Computed values

formula	space group	lab value	method	ΔEf [eV/atom]
NiPS₃	C2/m	-	PBE0	-0.56
NaYbS2	R-3m	-	r2SCAN0	-2.15
Tl₆SI₄	P4/mnc	formation enthalpy -595 kJ/mol (at 298 K, by electromotive force measurements)	r2SCANh	-0.71
Dy₄GaSbS₉	Aea2	-	r2SCAN0	-1.89